TaO(PO4) (P21/c): theory against experiment

Volume
- lab: 14.08 Å³/atom (diffraction)
- calculated, r2SCAN: 12.71 Å³/atom